Computed values

| compound | symmetry | case | theory | remark | volume [Å³/atom] | lab value |
|---|---|---|---|---|---|---|
| Ta2O5 | Cmmm | -1.5% uniaxial strain along [100] | PBE | - | 14.1 | unstrained Ta2O5 (Pmmm): volume 12.73 Å³/atom (diffraction) |
| LiIO3 | No. 173 | uniaxially strained by +3% along [0001] | LDA | - | 12.3 | unstrained LiIO3 (P63): volume 13.44 Å³/atom (diffraction) |
| CuCd4As3 | No. 187 | external pressure of 1 GPa | MACE-MPA-0 (machine-learned potential) | doubtful: it relaxed to a cell whose proportions differ from the given one's by over 8% | 23.2 | - |
| Ga2Al2PSb3 | No. 6 | - | PBEsol | - | 26.6 | - |
| Ge2SSe | R-3m | - | rev-vdW-DF2 | - | 21.7 | - |
| LaCeBr6 | P-6 | -2% uniaxial strain along [11-20] | PBE | - | 31.7 | - |
| cubic HfO2 | No. 225 | external pressure of 4 GPa | rSCAN | - | 10.4 | HfO2 (Fm-3m) at ambient pressure: volume 11.15 Å³/atom (diffraction) |
| Hf3Si3N8 | No. 6 | - | PBEsol | - | 13.3 | - |
| HfZrTi2O8 | No. 35 | uniaxially strained by -0.5% along [100] | PET-MAD-S 1.6 (machine-learned potential) | - | 11.5 | - |
| NaMnAs | No. 129 | - | r2SCAN | - | 20.5 | volume 20.87 Å³/atom (diffraction) |
| FeCoPdCu | No. 47 | - | PBEsol | - | 12.2 | - |
| BaSrTi2O6 | P4/mmm | - | r2SCAN | - | 12.3 | - |